Relaxed structures from a DFT study of interstitial N in ZnO (P63mc)

They can include metastable forms, forms that only their symmetry keeps from distorting, and reference structures, such as a clean host or a free molecule. Many lattices were held, and may come from another functional.

A supercell with the defect (1 N, 36 O and 36 Zn atoms, charge +1, net moment 2 μB), relaxed in r2SCAN:
73
Lattice="9.7223 0 0 4.8612 8.4198 0 0 0 10.4402" pbc="T T T"
Zn 4.865 4.68 0.001
O 9.258 1.603 1.549
O 3.288 1.892 1.967
O 6.435 1.886 1.958
O 4.884 4.692 1.978
O 8.119 4.673 1.984
O 11.383 4.71 1.966
O 12.951 7.438 1.958
O 6.485 7.502 1.983
O 9.714 7.481 1.984
N 10.129 2.107 2.323
Zn 4.857 0.926 2.61
Zn 6.485 3.747 2.606
Zn 3.271 3.76 2.602
Zn 8.093 6.545 2.603
Zn 4.866 6.551 2.606
Zn 11.33 6.551 2.61
Zn 7.778 0.749 2.725
Zn 1.908 0.815 2.771
Zn 9.761 4.053 2.771
O 4.87 0.932 4.583
O 8.108 0.94 4.613
O 3.249 3.749 4.579
O 6.488 3.751 4.579
O 4.87 6.552 4.579
O 8.106 6.553 4.578
O 11.343 6.561 4.582
O 1.663 0.919 4.69
O 9.729 3.789 4.691
Zn 6.463 1.899 5.228
Zn 9.743 1.884 5.221
Zn 4.868 4.683 5.221
Zn 9.72 7.485 5.232
Zn 12.977 7.457 5.228
Zn 3.291 1.905 5.258
Zn 8.066 4.704 5.259
Zn 11.396 4.708 5.258
Zn 6.484 7.442 5.259
O 3.259 1.888 7.217
O 6.449 1.889 7.185
O 9.716 1.868 7.223
O 4.863 4.68 7.196
O 8.081 4.691 7.22
O 11.366 4.686 7.217
O 12.962 7.448 7.185
O 6.482 7.46 7.221
O 9.717 7.482 7.204
Zn 8.048 0.905 7.716
Zn 1.656 0.917 7.765
Zn 4.86 0.927 7.845
Zn 6.47 3.746 7.846
Zn 9.723 3.783 7.765
Zn 4.858 6.538 7.846
Zn 11.333 6.554 7.845
Zn 3.257 3.752 7.853
Zn 8.108 6.553 7.864
O 8.01 0.884 9.693
O 1.629 0.926 9.769
O 4.839 0.925 9.816
O 3.244 3.744 9.826
O 6.483 3.738 9.823
O 9.719 3.754 9.769
O 8.092 6.543 9.84
O 11.322 6.536 9.816
O 4.857 6.553 9.823
Zn 9.667 1.839 9.952
Zn 3.227 1.874 10.423
Zn 6.461 1.864 10.411
Zn 8.104 4.667 10.432
Zn 11.338 4.666 10.423
Zn 6.473 7.492 10.432
Zn 9.716 7.481 10.438
Zn 12.946 7.472 10.411

A supercell with the defect (1 N, 96 O and 96 Zn atoms, charge +1, net moment 2 μB), relaxed in r2SCAN:
193
Lattice="12.9631 0 0 6.4815 11.2264 0 0 0 15.6603" pbc="T T T"
O 12.493 1.6 1.56
O 3.322 1.887 1.97
O 6.478 1.893 1.955
O 9.642 1.876 1.954
O 4.879 4.687 1.969
O 8.119 4.68 1.971
O 11.354 4.681 1.985
O 14.638 4.739 1.97
O 6.493 7.497 1.971
O 9.714 7.479 1.961
O 12.959 7.478 1.977
O 16.221 7.47 1.954
O 17.789 10.218 1.954
O 8.111 10.298 1.985
O 11.336 10.29 1.976
O 14.574 10.285 1.973
N 13.383 2.113 2.305
Zn 4.921 0.925 2.615
Zn 8.034 0.924 2.607
Zn 9.724 3.739 2.61
Zn 3.27 3.759 2.611
Zn 6.495 3.755 2.597
Zn 8.097 6.546 2.601
Zn 4.88 6.553 2.596
Zn 11.322 6.575 2.606
Zn 14.604 6.605 2.615
Zn 9.736 9.323 2.606
Zn 12.951 9.348 2.602
Zn 16.16 9.302 2.607
Zn 6.48 9.357 2.61
Zn 10.983 0.727 2.709
Zn 1.932 0.809 2.76
Zn 13.011 4.074 2.76
O 4.873 0.937 4.591
O 8.114 0.937 4.584
O 11.347 0.938 4.589
O 3.245 3.745 4.591
O 6.489 3.742 4.577
O 9.733 3.742 4.588
O 4.865 6.555 4.577
O 8.108 6.552 4.58
O 11.345 6.55 4.584
O 14.591 6.558 4.591
O 6.487 9.365 4.588
O 9.725 9.356 4.583
O 12.964 9.356 4.58
O 16.211 9.365 4.583
O 1.667 0.919 4.676
O 12.973 3.79 4.676
Zn 6.494 1.879 5.224
Zn 9.715 1.886 5.249
Zn 12.982 1.882 5.208
Zn 4.877 4.687 5.212
Zn 8.104 4.683 5.211
Zn 6.487 7.483 5.211
Zn 9.724 7.485 5.222
Zn 12.964 7.489 5.222
Zn 16.217 7.491 5.223
Zn 11.347 10.29 5.222
Zn 14.582 10.29 5.217
Zn 17.833 10.277 5.249
Zn 3.29 1.897 5.278
Zn 11.315 4.701 5.269
Zn 14.63 4.707 5.278
Zn 8.109 10.255 5.269
O 3.249 1.876 7.239
O 6.484 1.873 7.196
O 9.727 1.87 7.213
O 12.965 1.872 7.19
O 4.866 4.681 7.189
O 8.101 4.68 7.188
O 11.341 4.682 7.233
O 14.592 4.682 7.239
O 6.483 7.483 7.188
O 9.724 7.485 7.196
O 12.963 7.485 7.196
O 16.207 7.485 7.196
O 8.105 10.287 7.232
O 11.344 10.29 7.196
O 14.581 10.29 7.191
O 17.826 10.294 7.213
Zn 1.618 0.939 7.84
Zn 4.875 0.928 7.84
Zn 8.098 0.93 7.826
Zn 11.352 0.941 7.843
Zn 6.483 3.745 7.827
Zn 9.711 3.747 7.835
Zn 12.965 3.738 7.841
Zn 4.865 6.549 7.827
Zn 8.102 6.549 7.827
Zn 11.344 6.56 7.841
Zn 14.584 6.564 7.84
Zn 6.481 9.343 7.834
Zn 9.733 9.35 7.842
Zn 12.963 9.355 7.83
Zn 16.197 9.355 7.826
Zn 3.258 3.752 7.851
O 1.615 0.938 9.826
O 4.866 0.93 9.814
O 8.092 0.93 9.8
O 11.344 0.937 9.825
O 3.249 3.747 9.821
O 6.482 3.744 9.804
O 9.715 3.749 9.806
O 12.962 3.737 9.826
O 4.863 6.55 9.804
O 8.103 6.55 9.804
O 11.343 6.555 9.815
O 14.581 6.555 9.814
O 6.484 9.346 9.806
O 9.728 9.352 9.815
O 12.96 9.354 9.806
O 16.193 9.35 9.8
Zn 3.25 1.874 10.425
Zn 6.481 1.875 10.435
Zn 9.704 1.877 10.407
Zn 4.87 4.683 10.442
Zn 8.097 4.683 10.439
Zn 11.334 4.684 10.423
Zn 14.59 4.684 10.424
Zn 6.483 7.478 10.439
Zn 9.72 7.483 10.444
Zn 12.962 7.488 10.444
Zn 16.207 7.482 10.435
Zn 8.103 10.281 10.423
Zn 11.346 10.288 10.444
Zn 14.579 10.288 10.433
Zn 17.821 10.272 10.406
Zn 12.964 1.871 10.457
O 3.25 1.878 12.407
O 6.471 1.875 12.414
O 9.68 1.884 12.385
O 4.862 4.678 12.42
O 8.097 4.679 12.417
O 11.324 4.685 12.406
O 14.594 4.682 12.407
O 6.48 7.479 12.417
O 9.718 7.481 12.424
O 12.957 7.482 12.423
O 16.201 7.473 12.414
O 17.815 10.248 12.385
O 8.099 10.271 12.406
O 11.337 10.288 12.423
O 14.574 10.286 12.413
O 12.951 1.864 12.467
Zn 11.27 0.893 12.926
Zn 1.658 0.908 12.985
Zn 4.862 0.932 13.04
Zn 8.081 0.929 13.034
Zn 3.245 3.745 13.041
Zn 6.48 3.743 13.042
Zn 9.712 3.743 13.04
Zn 12.958 3.788 12.985
Zn 4.861 6.547 13.042
Zn 8.097 6.546 13.044
Zn 11.336 6.551 13.047
Zn 14.58 6.551 13.04
Zn 6.477 9.346 13.04
Zn 9.722 9.348 13.047
Zn 16.187 9.341 13.034
Zn 12.957 9.352 13.048
O 11.247 0.88 14.912
O 1.632 0.928 14.995
O 4.849 0.932 15.022
O 8.075 0.923 15.015
O 3.24 3.742 15.027
O 6.484 3.746 15.023
O 9.729 3.736 15.027
O 12.962 3.756 14.995
O 4.865 6.55 15.023
O 8.098 6.547 15.026
O 11.34 6.539 15.032
O 14.574 6.541 15.022
O 12.95 9.348 15.03
O 16.18 9.338 15.014
O 6.479 9.364 15.027
O 9.713 9.357 15.032
Zn 12.903 1.837 15.165
Zn 3.24 1.876 15.645
Zn 6.467 1.875 15.633
Zn 9.691 1.862 15.624
Zn 4.866 4.68 15.647
Zn 8.104 4.677 15.649
Zn 14.587 4.675 15.645
Zn 6.482 7.486 15.648
Zn 9.718 7.481 15.637
Zn 12.96 7.479 15.649
Zn 16.2 7.47 15.633
Zn 11.336 10.291 15.649
Zn 14.571 10.284 15.644
Zn 17.801 10.268 15.624
Zn 11.342 4.672 15.653
Zn 8.097 10.292 15.653

A supercell with the defect (1 N, 36 O and 36 Zn atoms, charge +1, net moment 2 μB), relaxed in HSE06 with r2SCAN's correction to the forces for the k-mesh:
73
Lattice="9.7644 0 0 4.8822 8.4562 0 0 0 10.4873" pbc="T T T"
O 9.301 1.61 1.544
O 3.295 1.892 1.968
O 6.463 1.887 1.962
O 4.897 4.706 1.979
O 8.147 4.693 1.984
O 11.424 4.725 1.969
O 6.51 7.527 1.984
O 9.754 7.511 1.986
O 13.002 7.471 1.961
N 10.155 2.104 2.313
Zn 4.873 0.929 2.61
Zn 3.275 3.769 2.607
Zn 6.506 3.759 2.61
Zn 4.881 6.572 2.61
Zn 8.125 6.57 2.606
Zn 11.378 6.573 2.609
Zn 7.803 0.745 2.734
Zn 1.921 0.803 2.778
Zn 9.794 4.079 2.778
O 4.892 0.936 4.592
O 8.141 0.942 4.626
O 3.263 3.763 4.593
O 6.515 3.766 4.592
O 4.891 6.579 4.592
O 8.142 6.58 4.59
O 11.393 6.587 4.592
O 1.67 0.923 4.7
O 9.771 3.804 4.7
Zn 6.49 1.907 5.243
Zn 9.786 1.892 5.235
Zn 4.889 4.702 5.237
Zn 9.765 7.517 5.244
Zn 13.033 7.486 5.243
Zn 3.306 1.911 5.272
Zn 8.102 4.723 5.272
Zn 11.444 4.727 5.272
Zn 6.514 7.475 5.272
O 3.272 1.893 7.24
O 6.476 1.894 7.207
O 9.757 1.874 7.249
O 4.881 4.697 7.221
O 8.113 4.709 7.242
O 11.413 4.705 7.24
O 6.508 7.49 7.242
O 9.757 7.512 7.227
O 13.015 7.48 7.207
Zn 8.078 0.905 7.744
Zn 1.663 0.916 7.785
Zn 9.762 3.8 7.785
Zn 4.879 0.928 7.87
Zn 3.267 3.765 7.878
Zn 6.495 3.759 7.872
Zn 4.876 6.563 7.872
Zn 8.14 6.578 7.888
Zn 11.38 6.579 7.871
O 8.054 0.893 9.728
O 1.639 0.93 9.798
O 9.761 3.773 9.798
O 4.865 0.93 9.851
O 3.257 3.76 9.862
O 6.511 3.755 9.858
O 4.879 6.581 9.858
O 8.13 6.573 9.873
O 11.375 6.567 9.851
Zn 9.718 1.853 9.961
Zn 6.495 1.873 10.448
Zn 13.006 7.509 10.448
Zn 3.246 1.882 10.46
Zn 4.886 4.701 10.48
Zn 8.14 4.689 10.467
Zn 11.389 4.689 10.461
Zn 6.504 7.524 10.467
Zn 9.76 7.515 10.476

A supercell with the defect (1 N, 36 O and 36 Zn atoms, charge +1, net moment 2 μB), relaxed in PBEsol with r2SCAN's correction to the forces for the k-mesh:
73
Lattice="9.708 0 0 4.854 8.4074 0 0 0 10.449" pbc="T T T"
O 9.232 1.593 1.54
O 6.417 1.881 1.947
O 12.928 7.416 1.947
O 3.279 1.888 1.955
O 4.876 4.682 1.968
O 8.106 4.663 1.975
O 11.366 4.696 1.954
O 6.474 7.489 1.974
O 9.698 7.466 1.973
N 10.101 2.095 2.324
Zn 4.84 0.918 2.608
Zn 6.474 3.738 2.603
Zn 3.264 3.751 2.598
Zn 4.858 6.537 2.603
Zn 8.079 6.532 2.602
Zn 11.305 6.532 2.608
Zn 7.746 0.733 2.718
Zn 1.885 0.822 2.758
Zn 9.746 4.022 2.758
O 4.865 0.932 4.577
O 8.093 0.936 4.602
O 3.248 3.744 4.572
O 6.481 3.747 4.573
O 4.867 6.543 4.572
O 8.098 6.545 4.574
O 11.329 6.551 4.577
O 1.664 0.919 4.682
O 9.717 3.786 4.683
Zn 6.458 1.897 5.224
Zn 9.729 1.882 5.201
Zn 4.865 4.678 5.221
Zn 12.961 7.447 5.225
Zn 9.71 7.476 5.23
Zn 3.289 1.903 5.254
Zn 8.059 4.699 5.255
Zn 11.382 4.702 5.255
Zn 6.48 7.434 5.255
O 3.25 1.882 7.212
O 6.436 1.883 7.18
O 9.696 1.861 7.204
O 4.853 4.67 7.192
O 8.066 4.681 7.216
O 11.345 4.675 7.213
O 6.469 7.447 7.216
O 12.939 7.433 7.18
O 9.699 7.468 7.2
Zn 8.033 0.9 7.713
Zn 1.645 0.914 7.761
Zn 4.848 0.921 7.843
Zn 6.457 3.736 7.846
Zn 9.704 3.769 7.761
Zn 4.848 6.525 7.846
Zn 11.312 6.539 7.843
Zn 3.248 3.743 7.851
Zn 8.092 6.539 7.863
O 7.999 0.883 9.69
O 1.628 0.926 9.765
O 4.834 0.925 9.812
O 3.243 3.741 9.823
O 6.477 3.735 9.82
O 9.706 3.75 9.765
O 4.854 6.545 9.82
O 8.083 6.535 9.836
O 11.308 6.527 9.812
Zn 9.654 1.837 9.951
Zn 3.225 1.873 10.423
Zn 6.454 1.864 10.412
Zn 4.862 4.676 10.443
Zn 8.096 4.664 10.435
Zn 11.325 4.66 10.423
Zn 6.469 7.482 10.434
Zn 9.706 7.472 10.439
Zn 12.93 7.461 10.411
